First-principles data

Calculations on Zn4Mg2S3Se3 in P2/m with DFT (r2SCAN) (remark: doubtful: the gap is so narrow that the bands may be inverted) yield a harmonic average of the effective mass of holes over crystal directions of 0.584 m0. With DFT (PBEsol), we obtain for ordered Mg0.6Zn0.4O in R-3m a C13 of 93.05 GPa, a C33 of 325.1 GPa, a C44 of 76.67 GPa, a Poisson's ratio ν_H in the Hill approximation of 0.271, a longitudinal wave velocity of the polycrystalline aggregate of 7.697 km/s and a transverse wave speed c_T in a polycrystalline solid of 4.316 km/s. Calculations on Ag2AcBSeS3 in P1 with DFT (r2SCAN) yield an atomic volume of 20.9 A^3/atom. With BEEF-vdW, we obtain for CdI2-type SiS2 (-0.5% uniaxial strain along [11-20]) a lowest optical-branch frequency at the BZ center (negative for an imaginary mode) of 225.4 cm-1. Calculations on Sc3In3Sn2GeAl3 in P-1 with DFT (PBEsol) yield a bulk elastic modulus of 76 GPa. With vdW-DF-cx, we obtain for ordered Hg0.75Zn0.25S in R3m an atomic volume of 24.2 A^3/atom. Calculations on IrSrRbH6 in F-43m with DFT (r2SCAN) (remark: without LO-TO splitting) yield a highest optical phonon frequency at Γ of 2026 cm-1. With hybrid DFT (HSE06), we obtain for RuTa2 in P4/mmm a D(E) averaged from about 0.2 eV below to about 0.2 eV above E_F of 0.445 states/eV per atom. Calculations on K2I3Br in C2/m with DFT (r2SCAN) yield an ω_max(Γ) of the simulation cell of 164.2 cm-1. With DFT (r2SCAN), we obtain for o-HfO2 in Pca2_1 (at 2.5 GPa) a lowest optical-branch frequency at the BZ center (negative for an imaginary mode) of 127.5 cm-1, a mean phonon thermal conductivity κ_ph at a temperature of 300 K of 13.24 W/m·K and a directionally averaged lattice thermal conductivity at 300 K without isotope scattering of 13.29 W/m·K. In experiments on HfO2 (phase not stated) at ambient pressure, the thermal conductivity is 1.73 W/(m K) (ceramic, density 9.0 g/cm3). With DFT (r2SCAN), we obtain for BiAu2Ni3 in P-6m2 a lowest optical-branch frequency at the BZ center (negative for an imaginary mode) of 38.19 cm-1. With DFT (r2SCAN), we obtain for SnIn2AgAu2 in P-4m2 a lowest optical-branch frequency at the BZ center (negative for an imaginary mode) of 38.38 cm-1. With PET-OMAD-S (machine-learned potential), we obtain for SnTi2 in I4/mmm (+3.6% shear strain between [001] and [100]) an E_strain of 6.488 meV per atom and a τ of 3.227 GPa. With rVV10, we obtain for HfV2S4Se2 in P-3m1 a magnetic moment per atom of 0.23 μB per atom. With HSE06+D3(BJ), we obtain for Au2AsPSe8 in P1 a bulk elastic modulus of 20 GPa. With hybrid DFT (HSE06), we obtain for BTaO4 in F-43m an atomic volume of 18.2 A^3/atom. In experiments on BTaO4 (I41/amd), the volume is 8.82 Å³/atom (diffraction). With PET-OMat-S (machine-learned potential), we obtain for InNi2PdCo in P3m1 (remark: without LO-TO splitting) a highest optical phonon frequency at Γ of 267 cm-1. Calculations on V5Ti in P-3m1 with PET-MAD-S 1.6 (machine-learned potential) (remark: without LO-TO splitting) yield a highest optical phonon frequency at Γ of 280 cm-1. With PBEsol+DMFT, we obtain for Mn4ZrSc in F-43m a theoretical band gap of 0.00 eV. With r2SCAN+D3(BJ), we obtain for CdNbBr4 in C2/m a mass density of 5.363 g/cc, a ⟨d_NN⟩ of 2.658 Å, a unit cell dimension a of 13.73 Å, a b-axis lattice constant of 3.520 Å, a lattice parameter c of 7.495 Å and a conventional unit-cell parameter β of 116.2 degrees. With vdW-DF3-opt2, we obtain for ordered In0.25Ga0.75As in Pmm2 (+0.5% biaxial strain in the (010) plane) an atomic volume of 24.4 A^3/atom. With DFT (r2SCAN), we obtain for SnPt3 in P6_3/mmc (on the lattice of Ni3Sn) (remark: doubtful) a D(E) averaged from about 0.2 eV below to about 0.2 eV above E_F of 0.366 states/eV per atom. With WC, we obtain for ScGeIO6 in P312 (on the lattice of ScPbIO6) (remark: without LO-TO splitting) a highest optical phonon frequency at Γ of 549 cm-1. With DFT (PBEsol), we obtain for Cd6SeSTe4 in C2 (remark: doubtful: it relaxed to a cell whose proportions differ from the given one's by over 8%; without LO-TO splitting) a highest optical phonon frequency at Γ of 258 cm-1.